First-principles data

When Al₄Ta₁₁(10-1) surface (P2/m, #10) is calculated with r2SCAN, the surface energy σ is 2.5 J/m2.
We ran r2SCAN on Fe₅Ga₃ (Cmmm, #65) and found that its ΔE_f is -0.1 eV per atom.
We ran r2SCAN on CdIn₂Pd₂(11-20) surface (P-3m1, #164) (remark: on (11−20), S next to Cd, H to Pd) and found that its r2SCAN activation energy for dissociation of adsorbed H₂S is 0.26 eV and its r²SCAN transition state energy for dissociative chemisorption of H₂S is -0.022 eV.
When Ca₇Mg₄NiO₁₂ (P3m1, #156) is calculated with PBE0, the ΔE_f is -2.7 eV per atom.
When Fe7Al12 (P-1) is calculated with r2SCAN, the net spin moment is 0.0 μB/atom.
When CuPdZr (P4/nmm, #129) is calculated with r2SCAN+rVV10, the mass density is 8.94 g cm⁻³, the E_hull (compound itself excluded from the hull) is 25 meV/atom, the cohesive energy is 5.34 eV per atom and the DOS(E_F) is 0.38 per eV per atom.
When Gd₇Ir₂Te₂ (Imm2, #44) is calculated with HSE06, the theoretical energy band gap is 0.0 eV.
When Co₂Ti₃ (P4/mmm, #123) is calculated with r2SCAN, the compression modulus is 145 GPa.
When Sc₃Se(010) surface (Cmcm, #63) is calculated with BEEF-vdW, on RPBE's structures, the O adsorption energy (BEEF-vdW) is -4.15 eV.
When AlCa₂ClO₃ (P4/nmm, #129) is calculated with HSE06, the atomic volume is 14 Å3/atom.
When FePdSb₆ (C2/m, #12) is calculated with r2SCAN+rVV10, the mass density is 7.60 g cm⁻³, the E_hull (compound itself excluded from the hull) is -10 meV/atom, the cohesive energy is 3.41 eV per atom and the DOS(E_F) is 0.00 per eV per atom.
When Ga₄Sb₂SnTe (I-4, #82) (carriers: holes) is calculated with HSE06 with spin-orbit coupling where it matters, averaged at 300 K, over all directions, the avg. m_h* at the HSE06 level is 0.23 m0.
When Ti32N31 (Pm-3m) (no spin) is calculated with r2SCAN, the mass density is 5.38 g cm⁻³, the cohesive energy is 6.66 eV per atom and the DOS(E_F) is 0.428 per eV per atom.
We ran r2SCAN on the (110) surface of MoRh16Pt7 (Cm) and found that its surface energy σ is 2.5 J/m2.
We ran r2SCAN+rVV10 on NaSe₃Sn₂ (C2/m, #12) and found that its compression modulus is 46 GPa.
We ran r2SCAN on LiN₅Ti₄ (I4/m, #87) and found that its ΔE_f is -1.8 eV per atom.
When an interstitial Li atom (Liᵢ) in Cd₄Se₃Te (P-43m, #215) is calculated with r2SCAN+rVV10, the ΔV_rel(Li_i) is 15.8 Å³ and the Li-induced change in net cell magnetic moment (one atom added) is 0.00 μ_B.
When the (001) surface of Cd2Sn2SbP3 (C2) is calculated with r2SCAN+rVV10, the surface energy σ is 0.7 J/m2.
When GeTeZr₂(10-12) surface (P6₃/mmc, #194) is calculated with r2SCAN, the surface energy σ is 1.2 J/m2.
When TlNO3 (Pnma) is measured, the bulk modulus is 23.5 GPa. We ran r2SCAN on TlNO3-III (Pnma) and found that its compression modulus is 29 GPa.
We ran r2SCAN on CdGa₄Rh₅(001) surface (P4/mmm, #123) and found that its work function is 4.0 eV.
When ScSe₃Y (Cmcm, #63) is calculated with r2SCANh, the ΔE_f is -2.1 eV per atom.
We ran r2SCAN on Se₂Zr (Fd-3m, #227) and found that its atomic volume is 27 Å3/atom.
In experiments on PPd3 (Pnma), the volume is 14.35 Å³/atom (diffraction). When cementite-type PPd₃ is calculated with r2SCAN, the atomic volume is 15 Å3/atom.
When AsCu₈ (Cmcm, #63) is calculated with r2SCAN, the atomic volume is 12 Å3/atom.
In experiments on Li2PbGeS4 (I-42m), the band gap is 2.41 eV (tetragonal). We ran HSE06 on Li2PbGeS4 (I-42m) and found that its theoretical energy band gap is 3.1 eV.
We ran PBEsol on CuGeSiP3 (Cm) and found that its net spin moment is 0.0 μB/atom.
We ran r2SCAN on a neutral O vacancy (V_O) in Er₂HfO₁₂Rh₂Th₂ (C2/m, #12) (remark: 4f moments left out) and found that its change in net spin moment caused by a single vacancy is 0.00 μ_B.
We ran r2SCAN+U on Cd₇Cu₁₆MgO₃₂ (I-4, #82) and found that its ΔE_f is -0.9 eV per atom.
When Cu2CdSiSe2S2 (C2) is calculated with r2SCAN+rVV10, the energy of the next band above the CBM at the same k-point, relative to the CBM is 0.90 eV, the smallest separation ΔE_min to the next band for near-edge hole states is 0.02 eV, the minimum eigenvalue of the hole effective-mass tensor is 0.64 m0, the hole effective mass in the heaviest direction is 1.89 m0, the absolute VBM offset between spin channels is 0.00 eV and the energy separation between the highest and second-highest valence bands at the VBM k-point is 0.02 eV.
We ran r2SCAN on CTaTi (P3m1, #156) and found that its mass density is 9.93 g cm⁻³, its E_hull (compound itself excluded from the hull) is 51 meV/atom, its cohesive energy is 7.44 eV per atom and its DOS(E_F) is 0.65 per eV per atom.
When As₂Ru₂Sr (I4/mmm, #139) is calculated with r2SCAN, the atomic volume is 20 Å3/atom.